DFT results

At the HSE06 hybrid DFT level, K₂NiBr₆ (P4/mnc) shows a computed bandgap of 0.91 eV.

According to GW (G0W0 from r2SCAN), Lu₂TeO₆ (P321) (start: r²SCAN) has a computed bandgap of 5.84 eV.

At the r2SCANh level, Ba₂EuNiTa₂O₉ (P-3m1) shows a computed bandgap of 1.50 eV.

At the r2SCAN+rVV10 level, Rb2Ac3AsS4 (P63/mmc) shows a computed bandgap of 1.46 eV.

At the HSE06 hybrid DFT level, LaScO₃ (R3c) shows a computed bandgap of 5.87 eV. In experiments on LaScO3 (Pnma), the band gap is 6.0 eV (onset of optical conductivity).

At the HSE06 hybrid DFT level, BrCl (P2) shows a computed bandgap of 1.18 eV.

At the r2SCAN meta-GGA level, EuHfO₂(PO₄) (Fmm2) shows a computed bandgap of 0.48 eV.

According to r2SCAN+rVV10, InTeF₇ (P-1) has a computed bandgap of 4.64 eV.

At the HSE06 hybrid DFT level, TlLuSe₂ (R-3m) shows a computed bandgap of 1.48 eV.

According to HSE06 hybrid DFT, CaThF₆ (P2₁/m) has a computed bandgap of 9.27 eV.

According to DFT (PBE), PrAlSi (I4₁md) (remark: 4f levels left out) has a computed bandgap of 0.00 eV.

According to r2SCAN meta-GGA, Th₂HfPt₃Sn₃ (Imm2) has a computed bandgap of 0.84 eV.

According to HSE06 hybrid DFT, PtI₂ (P-1) has a computed bandgap of 1.61 eV.

At the r2SCAN meta-GGA level, K₄VP₂I₂ (P4₂/m) shows a computed bandgap of 0.16 eV.

At the HSE06 hybrid DFT level, CuI (Pmm2) shows a computed bandgap of 1.81 eV. As measured, CuI (sphalerite, F-43m) has a band gap of 3.06 eV (298 K).

According to HSE06 hybrid DFT, Cs4MgCdSe4 (I222) has a computed bandgap of 3.17 eV.

According to HSE06 hybrid DFT, CoMnS2 (Pmc21) has a computed bandgap of 2.04 eV.

According to r2SCAN meta-GGA, BaGdCuTe₃ (Cmcm) has a computed bandgap of 0.85 eV.

According to GW (G0W0 from HSE06), Sc₂TiO₂S₂ (P6₃/mmc) (start: HSE06) has a computed bandgap of 1.03 eV.

At the DD-RSH-CAM with spin-orbit coupling level, Li₂ZnO₂ (Fdd2) shows a computed bandgap of 6.17 eV.

According to HSE06 hybrid DFT, Cs₂Pt₃S₄ (Fmmm) has a computed bandgap of 2.68 eV.

According to HSE06 hybrid DFT, SrHfTeO₆ (P312) has a computed bandgap of 4.70 eV.

At the HSE06 hybrid DFT level, CsSbF6 (R-3) shows a computed bandgap of 7.83 eV.

At the r2SCAN+rVV10 level, Pb₂ThXeO₄ (P4/mmm) shows a computed bandgap of 2.56 eV.

At the r2SCAN meta-GGA level, Na₄LiSbO₅ (C2/m) shows a computed bandgap of 2.77 eV.

According to r2SCAN+rVV10, Cm3BO6 (Cmc21) has a computed bandgap of 3.18 eV.

At the DFT (PBE) level, ScPdSn (P-62c) shows a computed bandgap of 0.00 eV.

According to PBE0, LiFeCr₂O₈ (P-4) has a computed bandgap of 4.66 eV.

According to r2SCAN+D4, SeBr₄ (I-43m) has a computed bandgap of 2.41 eV.

At the HSE06+D3 level, Cu₂ZnSiTe₄ (I-42m) shows a computed bandgap of 1.18 eV. When it is measured, the band gap is 1.47 eV (tetragonal).

At the HSE06 hybrid DFT level, Lu₄Ag₃F₁₅ (P-6) shows a computed bandgap of 4.74 eV.

According to HSE06 hybrid DFT, Na₂SnO₃ (C2/m) has a computed bandgap of 4.39 eV. Experiment gives Na2SnO3 (C2/c) a band gap of 4.2 eV (powder, diffuse reflectance at room temperature).